First-principles data

formula, symmetry, case, theory, remark, result, expt.
wurtzite AlN, P63mc, -, PBE+D3(BJ), -, V/N 10.4 Å³ per atom, volume = 10.43 Å³/atom (diffraction)
Zr2TiNbN4(010), C2/m, 4.7 Å slab, r2SCAN meta-GGA, -, electronic density of states near the Fermi level (within about 0.2 eV) 0.546 states/eV per atom, -
FeCo, Pm-3m, -, DFT (PBEsol), -, maximum spin magnetic moment on a single atom 2.685 μ_B; polarization-averaged intraband plasma energy 6.349 eV; orientation-averaged ρλ product 7.159 10⁻¹⁶ Ω m², "ordered moment = 2.9 μB (for Fe, ordered alloy, neutron diffraction and magnetometer)"
InGa2Al2As5, Cm, "(010) surface, 8.2 Å film", HSE06@PBE, -, valence band maximum below the vacuum level 5.51 eV, -
alpha-cristobalite silicon dioxide(100), P4_12_12, 7.6 Å slab, PBE0@PBE, -, valence band maximum below the vacuum level 9.80 eV, SiO2 (amorphous): ionisation energy = 9.4 eV
Sc2Pt3Si2(010), Pbam, 13.0 Å slab, DFT (PBEsol), -, electronic density of states near the Fermi level (within about 0.2 eV) 0.412 states/eV per atom, -
Cd4Se2STe, Pm, -, PET-OMat-S (machine-learned potential), -, bulk modulus K 43 GPa, -
AgCuSn, I4/mmm, -, WC, -, electronic density of states near the Fermi level (within about 0.4 eV) 0.334 states/eV per atom, -
WNbO4(010), Cmmm, 7.0 Å slab, DFT (PBEsol), -, surface energy per unit area 1.14 J m⁻², -
TiMo, Cmmm, "neutral Mo vacancy, 32-atom cell, Mo-rich", DFT (PBEsol), doubtful: it includes the strain energy of another functional's geometry, defect formation energy 2.74 eV, -
TaMoTeSe3, -, 2D sheet, PBEsol+SOC, doubtful, electronic density of states near the Fermi level (within about 0.4 eV) 0.526 states/eV per atom, -
In2CO(11-20), P3m1, 3.7 Å slab, r2SCAN meta-GGA, -, EA 4.73 eV, -
cadmium(II) fluoride (CdF2), -, "thin film exposing the (111) face, thickness ≈ 10 Å, Br substituted for the outermost F", DFT (PBEsol), -, calculated direct band gap 1.953 eV, -
CuPt-type InGaAs2(11-20), -, 8.3 Å slab, DFT (PBEsol), -, EA 3.95 eV, -
aluminium niobate (AlNbO4), Pbcn, "(010) surface plane, 11.3 Å slab", HSE06 hybrid DFT, -, calculated direct band gap 4.337 eV, -
AuSe, C2/m, -, DFT-LDA, -, E_f -0.04 eV per atom, "formation enthalpy = -8.361 kJ/mol, or -0.04333 eV/atom (powder, 298.15 K, EMF of solid-state galvanic cells)"